{"formula": "pyrite-type MnS2", "xc": "r2SCAN+D3", "remark": "D3 may have made this false", "bulk modulus [GPa]": 68, "expt.": "bulk modulus = 65.9 GPa (pyrite, powder, 300 K, synchrotron XRD in diamond anvil cell)"}
{"formula": "Ta2AlC MAX phase", "sg": "P63/mmc", "xc": "r2SCAN-L", "lattice constant a [Å]": 3.084, "lattice constant c [Å]": 13.922, "expt.": "a = 3.07, c = 13.8 Å (MAX phase)"}
{"formula": "HgIn2S4 thiospinel", "case": "on the r2SCAN structure", "xc": "HISS", "calculated band gap [eV]": 1.94, "expt.": "band gap = 1.67 eV (10 K, optical transmission)"}
{"formula": "beta-Bi2Mo2O9", "xc": "HSE06+D3", "remark": "D3 may have made this false", "highest phonon at Γ with LO-TO splitting [cm⁻¹]": 966}
{"formula": "KSbSe2", "sg": "P-1", "xc": "r2SCAN+rVV10, corrected for spin-orbit coupling", "formation energy [eV/atom]": -0.81}
{"formula": "KCN", "sg": "Pmmn", "xc": "PBE+D3", "volume [Å³/atom]": 22.5}
{"formula": "Cs2HgSe2", "sg": "Pbam", "case": "on the r2SCAN+rVV10 structure", "xc": "LAK", "calculated least direct gap [eV]": 2.43, "expt.": "optical gap = 3.0 eV (at an unstated temperature, by diffuse reflectance, on a powder)"}
{"formula": "KClO4", "sg": "Pnma", "xc": "r2SCAN0", "lattice constant a [Å]": 8.732, "lattice constant b [Å]": 5.641, "lattice constant c [Å]": 7.218, "expt.": "a = 8.768, b = 5.624, c = 7.204 Å (120 K, diffraction, on the paper's own axes)"}
{"formula": "Co3Al2Si3O12", "sg": "Ia-3d", "xc": "r2SCAN+U", "remark": "in its own antiferromagnetic order", "magnetic moment [μB/atom]": 0.00}
{"formula": "Na2IrO3", "sg": "C2/m", "xc": "r2SCAN+D4", "lattice constant a [Å]": 5.460, "lattice constant b [Å]": 9.437, "lattice constant c [Å]": 5.519, "cell angle β [degrees]": 109.64, "expt.": "a = 5.427, b = 9.395, c = 5.614 Å (monoclinic honeycomb, single crystal, x-ray diffraction, on the paper's own axes)"}
{"formula": "antifluorite Be2C", "xc": "r2SCANh", "calculated band gap [eV]": 2.04}
{"formula": "ZnSc2S4 thiospinel", "case": "on the r2SCAN structure", "xc": "DD-RSH-CAM with spin-orbit coupling", "calculated least direct gap [eV]": 2.00, "expt.": "optical gap = 2.1 eV (at 300 K, by optical measurement)"}